Computed values

Calculations on Nb₄NaO₅F in No. 123 (under biaxial strain of +2% in the (001) plane) with WC yield a density of states within about 0.4 eV of the Fermi level of 0.250 states/eV per atom.

Calculations on a 2D form of SbVTe₄ (+1.5% in-plane uniaxial strain perpendicular to the shortest lattice vector) with PBE yield a work function of 5.06 eV.

Calculations on VMnS₃ in No. 5 (at the lattice parameters of MnPS₃) with rev-vdW-DF2 yield a mean distance to the nearest neighbour of 2.251 Å and a mean distance from the V site to its 4 nearest neighbours of 2.219 Å.

With PBE, we obtain for CrWTaC in No. 187 a density of states within about 0.4 eV of the Fermi level of 0.751 states/eV per atom.

Calculations on AlB₅N₆ in No. 156 with PBE yield a lattice constant a of 2.653 Å, a lattice constant c of 13.22 Å, a density of 3.402 g/cm³ and a mean distance to the nearest neighbour of 1.581 Å.

Calculations on PbZrO₃ (lead zirconium oxide) in No. 38 (under biaxial strain of +0.8% in the (010) plane) with LDA yield a volume of 14.2 Å³ per atom. When unstrained PbZrO3 (Amm2) is measured, the volume is 14.36 Å³/atom (diffraction).

Calculations on Ta₂HfSi₆ in No. 21 (+2.4% biaxial strain in (010), no Poisson relaxation) with PBE yield a density of states within about 0.2 eV of the Fermi level of 0.232 states/eV per atom, an energy relative to the unstrained cell of 23.25 meV/atom and a mean in-plane stress, positive in tension of 9.733 GPa.

With PBE+U, we obtain for AgCoGaF6 in P321 a net magnetic moment of 0.33 μB per atom.

With PBE, we obtain for Hf₇Sr in No. 25 (under biaxial strain of +1.5% in the (001) plane) a density of states within about 0.2 eV of the Fermi level of 0.891 states/eV per atom, an energy relative to the unstrained cell of 5.535 meV/atom and a mean in-plane stress, positive in tension of 2.402 GPa.

With PBE, we obtain for ordered Ge₀.₅Si₀.₅O₂ in No. 65 a shear modulus (Hill average) of 151.2 GPa and a Young's modulus (Hill average) of 371.2 GPa.

Calculations on Mg₃Cd₃S₅Se in No. 25 with PBEsol yield a formation energy of -0.98 eV per atom.

Calculations on MgTiO3 in R-3 (on the lattice of MgSnO3) with PBEsol (remark: doubtful) yield a hole mass (harmonic mean over directions) of 2.170 m_e.

Calculations on FeMoPBi in No. 6 with revPBE yield a calculated band gap of 0.00 eV.

Calculations on rutile vanadium dioxide (under biaxial strain of -0.8% in the (100) plane) with SevenNet-0 (machine-learned potential) yield a volume of 10.3 Å³ per atom. Experimentally, unstrained VO2 (P42/mnm) has a volume of 9.77 Å³/atom (diffraction).

Calculations on PbZrBa₂O₆ in No. 225 with r2SCAN yield a formation energy of -2.77 eV per atom.

With r2SCAN, we obtain for Li₂PNO₂ in No. 36 (under biaxial strain of +3% in the (010) plane) a volume of 9.9 Å³ per atom.